Formula & Space group & System & Theory & Remark & Result & experimental value \\
\hline
MgAgCd$_2$Te$_4$ & No. 40 & - & HSE & - & volume 34.0 Å³ per atom & - \\
Mg$_4$Nb$_2$O$_9$ & No. 176 & - & r²SCAN & - & formation energy -3.00 eV per atom & Mg4Nb2O9 (P-3c1): formation enthalpy -3.057 eV/atom (powder, DSC heat of reaction of MgO with Nb2O5) \\
Sr$_2$RuFeS$_6$ & No. 12 & - & HSE & - & magnetic moment 0.78 μB per atom & - \\
Mg$_3$Pt$_4$Ga & No. 123 & - & DFT-LDA & - & density of states within about 0.2 eV of the Fermi level 0.271 states/eV per atom & - \\
PdFe & No. 221 & - & GGA-PBEsol & not the ground state & magnetic moment 1.69 μB per atom & Fe0.5Pd0.5 (alloy, Fm-3m): saturation moment per atom 1.604 μB \\
Mn$_2$SeTe & No. 59 & +1% biaxial strain in the (001) plane & PET-OMat-S (machine-learned potential) & not the ground state & volume 22.1 Å³ per atom & - \\
WFeIr$_2$ & No. 123 & on the lattice of NbFeIr2 & GGA-PBEsol & - & density of states within about 0.2 eV of the Fermi level 0.671 states/eV per atom; mean Fermi velocity 3.916 10⁵ m/s; shear modulus (Hill average) 198.4 GPa; Young's modulus (Hill average) 489.0 GPa; elastic constant C11 485.1 GPa; elastic constant C12 190.3 GPa & - \\
Hg$_4$P$_6$N$_{12}$S & No. 217 & - & r²SCAN & - & hole mass (harmonic mean over directions) 2.443 m_e & - \\